DFT results

PtNbSe₂Te₂ (Pm), cell parameters taken from VPtSe₂Te₂
functional: PBE+D3(BJ)
density of states within about 0.2 eV of the Fermi level: 0.581 states/eV per atom

CuNiRh (I4mm)
functional: PBE
density of states within about 0.2 eV of the Fermi level: 1.256 states/eV per atom
mean Fermi velocity: 2.779 10⁵ m/s
spin polarisation near the Fermi level: -41.67 %
largest spin moment on one atom: 0.684 μB

Pt2Ni2GeSi3 (Pm)
functional: MS2
density of states within about 0.2 eV of the Fermi level: 0.299 states/eV per atom

MoCrCN (P6̄m2), under 4 GPa
functional: LDA
density of states within about 0.2 eV of the Fermi level: 0.370 states/eV per atom

ordered Ba₀.₅Ca₀.₅Sb₂ (Pm)
functional: r²SCAN
remark: doubtful
density of states within about 0.2 eV of the Fermi level: 0.166 states/eV per atom

GeSiCSn (Cm), (100) in-plane biaxial strain of -0.75%
functional: PBE
density of states within about 0.2 eV of the Fermi level: 0.314 states/eV per atom
energy relative to the unstrained cell: 0.988 meV/atom
mean in-plane stress, positive in tension: -0.982 GPa

L10 FePt (P4/mmm)
functional: PBE
density of states within about 0.2 eV of the Fermi level: 0.672 states/eV per atom
mean Fermi velocity: 5.024 10⁵ m/s
spin polarisation near the Fermi level: -41.08 %
largest spin moment on one atom: 2.944 μB
expt.: ordered moment 2.8 μB (for Fe, by neutron diffraction, on a bulk sample)

Ni₃Nb (Pmmn)
functional: PBEsol
density of states within about 0.2 eV of the Fermi level: 0.646 states/eV per atom

SnTaTe₄, sheet
functional: LDA
remark: doubtful
density of states within about 0.2 eV of the Fermi level: 0.302 states/eV per atom

CdPtInPb (F-43m)
functional: PBE
density of states within about 0.2 eV of the Fermi level: 0.510 states/eV per atom
mean Fermi velocity: 9.584 10⁵ m/s

BVSi2 (R3m), at 8 GPa
functional: PBE
density of states within about 0.2 eV of the Fermi level: 0.442 states/eV per atom
mean Fermi velocity: 4.699 10⁵ m/s

TiZrN (Cmmm)
functional: r²SCAN
density of states within about 0.2 eV of the Fermi level: 0.487 states/eV per atom